- trigonal Ta2N3 (space group No. 164): PET-OMat-S (machine-learned potential) heat of formation -0.82 eV/atom
- hexagonal ZrAlInC (space group No. 187): r²SCAN heat of formation -0.35 eV/atom
- trigonal Ge2As2Te5 (space group No. 156), P3m1 site ordering, fraction of unlike pairs = 14%: vdW-DF (remark: doubtful: it includes the strain energy of another functional's geometry) heat of formation 0.05 eV/atom
- orthorhombic Cd3ZnHgSeTe4 (space group No. 21): GGA-PBEsol (remark: doubtful: it includes the strain energy of another functional's geometry) heat of formation -0.36 eV/atom
- tetragonal TaSi5Ge6 (space group No. 115): GGA-PBE (remark: doubtful: it includes the strain energy of another functional's geometry) heat of formation 0.28 eV/atom
- NbS2 (space group I41/amd): GGA-PBEsol heat of formation -0.95 eV/atom; vs measured: NbS2 (phase not stated): formation enthalpy = -356 kJ/mol (298.15 K)
- orthorhombic TaNb5N6 (space group No. 25): GGA-PBEsol heat of formation -1.38 eV/atom
- MgZn2S3 (space group P3m1): LDA heat of formation -1.04 eV/atom
- CuPt-ordered InAlP2 (space group R3m): PBE+SOC (remark: doubtful: it includes the strain energy of another functional's geometry) heat of formation -0.41 eV/atom
- triclinic Pb3Cr2Ge4O14 (space group No. 1): PBE+U heat of formation -1.91 eV/atom
- trigonal Al3P2As (space group No. 156): PBEsol+D3(BJ)-ATM heat of formation -0.47 eV/atom
- cubic ScTaMo4 (space group No. 216): GGA-PBE heat of formation -0.03 eV/atom
- anatase-type zirconia: GGA-PBE (remark: doubtful: it includes the strain energy of another functional's geometry) heat of formation -3.40 eV/atom; vs measured: ZrO2 (α, monoclinic, P21/c): formation enthalpy = -263.04 kcal/mol (single crystal, 298.15 K)
- PbSi2N4 (space group Cc): GGA-PBEsol (remark: doubtful) heat of formation -0.23 eV/atom
- Ge3Sn (space group P-3m1): PET-OMat-S (machine-learned potential) heat of formation 0.04 eV/atom
- cubic rubidium hexachlorostannate (Rb2SnCl6) (space group No. 225): MACE-MPA-0+D3(BJ) (machine-learned potential) heat of formation -1.76 eV/atom; vs measured: formation enthalpy = -1529 kJ/mol (powder, 298 K, solution calorimetry)
- rhombohedral chromium(III) sulfide: PET-OMat-S (machine-learned potential) (remark: not the ground state) heat of formation -0.71 eV/atom; vs measured: Cr2S3 (phase not stated): formation enthalpy = -432.3 kJ/mol (298.15 K)
- orthorhombic Zn2SSe (space group No. 38): r²SCAN (remark: doubtful: it includes the strain energy of another functional's geometry) heat of formation -0.52 eV/atom
- fluorite-type Al2Cu, initial space group I4/mmm: AM05 heat of formation -0.13 eV/atom; vs measured: Al2Cu (I4/mcm): formation enthalpy = -9.75 kcal/mol (298 K)
- ZrSnS2Se2, freestanding sheet: r²SCAN heat of formation -0.98 eV/atom
- orthorhombic AlMoCo2 (space group No. 65): PET-OMat-S (machine-learned potential) heat of formation -0.15 eV/atom
- hexagonal TaCo6Ge6 (space group No. 191): rev-vdW-DF2 (remark: doubtful: it includes the strain energy of another functional's geometry) heat of formation -0.23 eV/atom
- orthorhombic Hf2S3Te (space group No. 46): GGA-PBE heat of formation -1.37 eV/atom
- orthorhombic FeRhPdAl (space group No. 47): r²SCAN (remark: not the ground state; doubtful: it includes the strain energy of another functional's geometry) heat of formation -0.57 eV/atom